DFT results

- Ni₄CuAgAl₆ (space group C2/m), constrained to the Ti₄CuAgAl₆ lattice: r2SCAN (remark: without LO-TO splitting) highest phonon wavenumber at q = 0 (without LO–TO splitting) 300 cm-1
- NiAgTe (space group P4/nmm): HSE06 (remark: without LO-TO splitting) highest phonon wavenumber at q = 0 (without LO–TO splitting) 185 cm-1
- Cd₅ZnSeS₃Te₂ (space group Cm), -3% biaxial strain in (010), no Poisson relaxation: HSE06 (remark: without LO-TO splitting) highest phonon wavenumber at q = 0 (without LO–TO splitting) 315 cm-1
- B2 RuAl, -1.5% uniaxial deformation along [111]: rev-vdW-DF2 (remark: without LO-TO splitting) highest phonon wavenumber at q = 0 (without LO–TO splitting) 330 cm-1
- Rb2HOBr (space group P21/m), +1% uniaxial strain along [001], other dimensions held: PBEsol (remark: without LO-TO splitting) highest phonon wavenumber at q = 0 (without LO–TO splitting) 3640 cm-1
- SrMg₃SnN₄ (space group Cm), biaxially strained by +2.25% in the (001) plane: PBEsol (remark: without LO-TO splitting) highest phonon wavenumber at q = 0 (without LO–TO splitting) 697 cm-1
- Bi₂STeCl₂ (space group P3m1), +1% uniaxial deformation along [0001]: LDA (remark: without LO-TO splitting) highest phonon wavenumber at q = 0 (without LO–TO splitting) 256 cm-1
- ZrTi₂AgN (space group P4/mmm), -1% uniaxial deformation along [110]: HSE06 (remark: without LO-TO splitting) highest phonon wavenumber at q = 0 (without LO–TO splitting) 635 cm-1
- GaAl₃N₃P (space group Cm): HSE06 (remark: without LO-TO splitting) highest phonon wavenumber at q = 0 (without LO–TO splitting) 667 cm-1
- MgY2F8 (space group C2/m), +3% uniaxial strain along [010]: r2SCAN+D3(BJ)-ATM (remark: without LO-TO splitting) highest phonon wavenumber at q = 0 (without LO–TO splitting) 618 cm-1
- ScZrP₂ (space group R3̄m): MACE-MPA-0 (machine-learned potential) (remark: without LO-TO splitting) highest phonon wavenumber at q = 0 (without LO–TO splitting) 347 cm-1
- SiF₄ (space group I4̄3m): PET-MAD-S 1.6+D3(BJ) (machine-learned potential) (remark: without LO-TO splitting) highest phonon wavenumber at q = 0 (without LO–TO splitting) 963 cm-1
- Y₂AgF₈ (space group C2/m): HSE06 (remark: without LO-TO splitting) highest phonon wavenumber at q = 0 (without LO–TO splitting) 483 cm-1
- Rb₄BeP₂ (space group R3̄m): r2SCAN (remark: without LO-TO splitting) highest phonon wavenumber at q = 0 (without LO–TO splitting) 864 cm-1
- YIn (space group Cmcm): PET-OMat-S (machine-learned potential) (remark: without LO-TO splitting) highest phonon wavenumber at q = 0 (without LO–TO splitting) 166 cm-1
- TaS₂ (space group R3̄m), sheared by +2.25% between the [112̄0] and [11̄00] axes: HSE06+D3(BJ) (remark: without LO-TO splitting) highest phonon wavenumber at q = 0 (without LO–TO splitting) 404 cm-1; vs measured: unstrained TaS2 (2H, P63/mmc): highest zone-centre phonon = 404 cm⁻¹ (single crystal, 300 K, Raman spectroscopy)
- NaO (space group P6₃/mmc), under 4.5 GPa pressure: PBEsol (remark: without LO-TO splitting) highest phonon wavenumber at q = 0 (without LO–TO splitting) 799 cm-1; vs measured: NaO (P-62m) at ambient pressure: highest zone-centre phonon = 794 cm⁻¹ (powder, Raman)
- W2C3 (space group P63/mmc): r2SCAN+D3(BJ) (remark: without LO-TO splitting) highest phonon wavenumber at q = 0 (without LO–TO splitting) 738 cm-1
- Cd2ZnSe2Te (space group I-4m2): r2SCAN (remark: without LO-TO splitting) highest phonon wavenumber at q = 0 (without LO–TO splitting) 190 cm-1
- CsClF₆ (space group R3̄m): r2SCAN (remark: without LO-TO splitting) highest phonon wavenumber at q = 0 (without LO–TO splitting) 599 cm-1
- InAl₄Sb₅ (space group Imm2), +3% biaxial strain in (001), no Poisson relaxation: r2SCAN (remark: without LO-TO splitting) highest phonon wavenumber at q = 0 (without LO–TO splitting) 298 cm-1
- Cu2AlBS4 (space group I-4), +0.8% biaxial strain in the (001) plane: PBEsol (remark: without LO-TO splitting) highest phonon wavenumber at q = 0 (without LO–TO splitting) 612 cm-1
- CdB2PbO6 (space group R-3): SevenNet-0 (machine-learned potential) (remark: without LO-TO splitting) highest phonon wavenumber at q = 0 (without LO–TO splitting) 1100 cm-1
- CoMoN₂ (space group P6₃/mmc): HSE06 (remark: without LO-TO splitting) highest phonon wavenumber at q = 0 (without LO–TO splitting) 773 cm-1